## ruthenium silicide RuSi₂ [Fm3̄m]
SevenNet-0 (machine-learned potential) results
volume: 15.3 Å³/atom

## PbGe [F-43m]
LDA results
volume: 29.3 Å³/atom

## YSc₃AlGaN₆ [C2]
MACE-MPA-0 (machine-learned potential) results
volume: 11.4 Å³/atom

## MgAg₂Cd intermetallic [Fm3̄m]
MACE-MPA-0 (machine-learned potential) results
volume: 18.9 Å³/atom
observed: volume = 18.29 Å³/atom (diffraction)

## GeSiO4 [Cmmm]
GGA-PBEsol results
volume: 8.6 Å³/atom

## hcp Mg [P6₃/mmc]
EAM (force field) results
volume: 22.8 Å³/atom
observed: volume = 23.24 Å³/atom (diffraction)

## Si₄GeC₂Sn [Pm]
PET-MAD-S 1.6 (machine-learned potential) results
volume: 16.2 Å³/atom

## AgCuNiSn intermetallic [F4̄3m]
GGA-PBE results
volume: 15.4 Å³/atom